TaMo₅N₉ (space group Cm, monoclinic), (012) face | DFT-r2SCAN | γ_surf 2.08 J m⁻²
Zr₃Bi₂N₂ (space group P-3m1, trigonal) | DFT-r2SCAN | crystallographic density Dx 8.89 g/cm³ | cohesion energy 5.64 eV atom⁻¹ | total DOS at the Fermi energy 0.349 per eV per atom
Zr₃NiSi₃ (space group C2/m, monoclinic), (113) face, non-spin-polarized | DFT-r2SCAN | γ_surf 1.99 J m⁻²
LaAlN2 (space group I-42d) | a learned potential, on a structure that the potential relaxed and DFT didn't | mean atomic volume of the structure optimised with a machine-learned potential and not with DFT 13.95 Å³/atom | MLFF formation energy E_form of the MLFF-optimised structure without DFT re-optimisation -1.350 eV atom⁻¹ | ML-potential decomposition energy (negative if stable, structure relaxed by the potential and not by DFT) 191 meV/atom
FeZn₂ (space group P4/mmm, tetragonal), (301) face | DFT-r2SCAN | E_vac − EF 4.13 eV
Mg2ZnTe3 (space group Imm2) | r2SCAN+rVV10 | ΔEf -0.85 eV atom⁻¹
Cs₂AgGe₃Sb (space group P2₁3, cubic) | DFT-r2SCAN | mean atomic volume 33.5 Å³/atom
ScAl₃SiC₄ (space group P3m1, trigonal) | DFT-r2SCAN | crystallographic density Dx 3.30 g/cm³ | E_hull (compound itself excluded from the hull) 62 meV/atom | cohesion energy 5.93 eV atom⁻¹
Cu₁₆ZnGa₆SnB₈S₃₂ (space group P-4, tetragonal) | r2SCANh | ΔEf -0.58 eV atom⁻¹
RuRh₃P₃ (space group Pnma, orthorhombic) | DFT-r2SCAN | incompressibility 213 GPa
Sr₃MoO₆ (space group P1, triclinic) | DFT-r2SCAN | G 44 GPa | E-modulus 115 GPa
K₃Bi₂(AsO₄)₃ (space group C2/c, monoclinic) | DFT-r2SCAN | calculated energy band gap 4.11 eV
Lu₅Y₆AgO₁₈ (space group Cm, monoclinic) | DFT-r2SCAN | mean atomic volume 14.3 Å³/atom
AsSe2 (space group C2) | r2SCAN+rVV10 | crystallographic density Dx 4.86 g/cm³ | E_hull (compound itself excluded from the hull) 15 meV/atom | cohesion energy 2.91 eV atom⁻¹
V₄Ir (space group I4/m, tetragonal) | DFT-r2SCAN | net magnetization 0.00 μB/atom
rock-salt LaAs | DFT-r2SCAN | crystallographic density Dx 5.96 g/cm³ | E_hull (compound itself excluded from the hull) -270 meV/atom | cohesion energy 5.24 eV atom⁻¹ | total DOS at the Fermi energy 0.00 per eV per atom [lab value: cohesive energy = 1039 kJ/mol (heats of formation)]
Li2GeO3 (space group C2/c), compare: mixture | DFT-PBEsol | GGA-PBEsol atomic volume 8.44 Å³/atom | E_f (PBEsol) -2.040 eV atom⁻¹ [lab value: Li2GeO3 (Cmc21): volume = 10.66 Å³/atom (diffraction)]
SrCa2SnTe4 (space group I4/mmm) | DFT-HSE06 | calculated energy band gap 1.30 eV
Sr₂(AsO₄)Cl (space group Cmce, orthorhombic) | DFT-HSE06 | smallest vertical energy difference, up to 5 eV, between the electron band and the next band near the conduction band edge in HSE06 1.40 eV
Bi₂PtSe₂ (space group P1, triclinic) | DFT-r2SCAN | G 14 GPa | E-modulus 38 GPa
Cu4Al3 (space group R-3) | DFT-r2SCAN | incompressibility 142 GPa
ScHfTaO₆ (space group Pbcn, orthorhombic) | DFT-HSE06 | calculated smallest direct band-gap energy Eg,dir 5.71 eV | crystallographic density Dx 7.79 g/cm³ | E_hull (compound itself excluded from the hull) 18 meV/atom
Ba₇Cu₈PtSi₁₆O₄₈ (space group P1, triclinic) | DFT-HSE06 | electronic contribution to the dielectric constant 2.90
Ti₈Pt₈InSi₇ (space group F-43m, cubic) | DFT-PBEsol | average surface energy of the equilibrium crystal shape 1.84 J m⁻² | particle flatness (Wulff model) 1 | Wulff shape elongation 1 | sphericity of the Wulff shape 0.92 | 5 nm particle formation energy -0.655 eV atom⁻¹
La2BeAl2O7 (space group P-421m) | DFT-r2SCAN | mean atomic volume 12.8 Å³/atom
Sc₂GaTe (space group P2₁/m, monoclinic), (001) face | DFT-r2SCAN | γ_surf 0.54 J m⁻²
BaPd₂Se₃ (space group P2₁2₁2₁, orthorhombic) | DFT-r2SCAN | net magnetization 0.00 μB/atom
HgZn(SH)SCl (space group P21/m) | HSE06+D3 | calculated energy band gap 2.62 eV
Y₇Cu₁₆BeO₃₂ (space group P1, triclinic) | DFT-HSE06 | ΔEf -1.60 eV atom⁻¹
CaAl₂ThO₆ (space group Pmma, orthorhombic) | DFT-HSE06 | calculated energy band gap 6.01 eV
KNd₂CuS₄ (space group Cmcm, orthorhombic), neutral missing sulfur atom (V_S) | DFT-r2SCAN (remark: 4f moments left out) | change in total cell magnetization due to one vacancy 0.00 μB
PdHf2Te2 (space group I4/mmm) | DFT-PBEsol | G 36 GPa | E-modulus 92 GPa